Computed values

optB88-vdW predicts that a neutral selenium-on-tin antisite defect (Se_Sn) in rhombohedral Pt2Se6Sn (space group R-3) (36-atom cell, from the pure elements) (remark: doubtful: it includes the strain energy of another functional's geometry) has a formation energy of 1.41 eV.
DFT-PBEsol predicts that trigonal MoW2(10-10) (space group P-3m1) (3.9 Å film) has a work function of 4.34 eV.
DFT (r2SCAN) predicts that zinc-blende GaP(1 1 0) (5.8 Å film) has an electron affinity of 5.03 eV. In experiments on it, the electron affinity is 3.74 eV ((110) face, photoemission ionisation energy less the band gap).
DFT-PBE gives orthorhombic CaO3Ti (space group Imma) a volume of 11.5 Å³/atom. Measurements on CaO3Ti (Pnma) find a volume of 11.18 Å³/atom (diffraction).